DFT (PBEsol) gives a neutral W vacancy in WMoC2 (Pmm2) (32-atom cell) a density of states within about 0.4 eV of the Fermi level of 0.310 states/eV per atom.

DFT-LDA gives YFe3 (R-3m) a density of states within about 0.4 eV of the Fermi level of 1.188 states/eV per atom, a spin polarisation near the Fermi level of -14.21 % and a largest spin moment on one atom of 1.755 μB. Experiment gives it an ordered moment of 1.77 μB (polycrystal, for Fe, 2 K, mean over Fe sites).

DFT (PBE) gives substitutional Ti on the Mo site (TiMo) in β-molybdenum digermanide (site fraction 1/9) a density of states within about 0.4 eV of the Fermi level of 0.329 states/eV per atom.

DFT-LDA predicts that dipotassium hexachlorotungstate (Fm3̄m, #225) has a density of states within about 0.4 eV of the Fermi level of 0.701 states/eV per atom.

DFT (PBEsol) gives strontium aluminum silicide (SrAlSi) (P6̄m2, #187) a density of states within about 0.4 eV of the Fermi level of 0.391 states/eV per atom.

DFT (PBE) gives a neutral As-site vacancy (VAs) in Al₃AsInN₃ (P3m1, #156) (+3% biaxial strain in the (0001) plane of the ordered structure, 32-atom supercell) a density of states within about 0.4 eV of the Fermi level of 0.127 states/eV per atom.

RPBE predicts that S substituting for Sb in SrCuSb (P63/mmc) (1 in 8) (remark: doubtful) has a density of states within about 0.4 eV of the Fermi level of 0.242 states/eV per atom.

r²SCAN+SOC predicts that substitutional Y on the Th site (YTh) in FeB-type thorium monosilicide (site fraction 1/16) has a density of states within about 0.4 eV of the Fermi level of 0.644 states/eV per atom.

rSCAN gives As substituting for Si (site 1 of 3) in GeSi7 (R3) (under -1.5% of biaxial strain in the (0001) plane ({111} on the underlying cubic axes), 1 in 28) a density of states within about 0.4 eV of the Fermi level of 0.159 states/eV per atom.

DFT (PBEsol) gives Hf5CN4 (R-3m) a density of states within about 0.4 eV of the Fermi level of 0.277 states/eV per atom.

DFT-LDA gives Al₂CNZr₄ (P3̄m1, #164) a density of states within about 0.4 eV of the Fermi level of 0.375 states/eV per atom.

r²SCAN+D3(BJ) gives a neutral Se-site vacancy (VSe) (site 5 of 6) in HfSe₃TaTe (Pm, #6) (24-atom host supercell) a density of states within about 0.4 eV of the Fermi level of 0.352 states/eV per atom.